Calculated properties

Within r2SCAN+rVV10, Ca₂YSi₅ in Amm2, No. 38 is found to have an atomic volume of 21 Å3/atom.

Within r2SCAN, BaSm₂PtO₅ in P4/mbm, No. 127 is found to have an atomic volume of 15 Å3/atom. In experiments on it, the volume is 14.64 Å³/atom (diffraction).